DFT results

SrAg3 in R-3m by DFT (PBEsol) → average volume per atom 24.2 Å^3/atom
Ca1 O10 Pb4 Sr1 in #1 by DFT (r2SCAN) → average volume per atom 15.2 Å^3/atom
Bi1 C3 Lu1 N6 in #146 by PET-OMat-S (machine-learned potential) → average volume per atom 16.6 Å^3/atom
AuNi5 in C2/m, at 16 GPa by PET-OMat-S (machine-learned potential) → average volume per atom 11.2 Å^3/atom
D022 TiAl3 in #139 by DFT (r2SCAN) → average volume per atom 15.7 Å^3/atom
Mo1 Pt1 Si3 Ti1 in #38 by PET-OMAD-S (machine-learned potential) → average volume per atom 14.2 Å^3/atom
Ge1 Sn1 in #12, (001) in-plane biaxial strain of -0.8% by DFT (PBEsol) → average volume per atom 28.2 Å^3/atom
CsCl-type TiRu by hybrid DFT (HSE06) → average volume per atom 14.2 Å^3/atom; vs experiment: volume = 14.47 Å³/atom (diffraction)
Pb1 S2 in #129 by hybrid DFT (HSE06) → average volume per atom 22.4 Å^3/atom
Y4SnPTe2 in Cmmm, P2/m order with 62% unlike pairs by MACE-MPA-0 (machine-learned potential) → average volume per atom 27.7 Å^3/atom
Ag1 In4 Ni7 in #44, under an applied pressure of 7.5 GPa by MACE-MPA-0 (machine-learned potential) → average volume per atom 14.1 Å^3/atom
Pb1 Rh1 Sc1 in #62 by hybrid DFT (HSE06) → average volume per atom 20.1 Å^3/atom
In3 Ta2 in #83 by DFT (r2SCAN) → average volume per atom 19.9 Å^3/atom
Ir2 Pd1 Zr1 in #123 by DFT (PBEsol) → average volume per atom 15.3 Å^3/atom
ZnGeF6 in P-31c by DFT (PBEsol) → average volume per atom 11.7 Å^3/atom
Hf1 S2 in #227 by HSE06+D3 → average volume per atom 22.5 Å^3/atom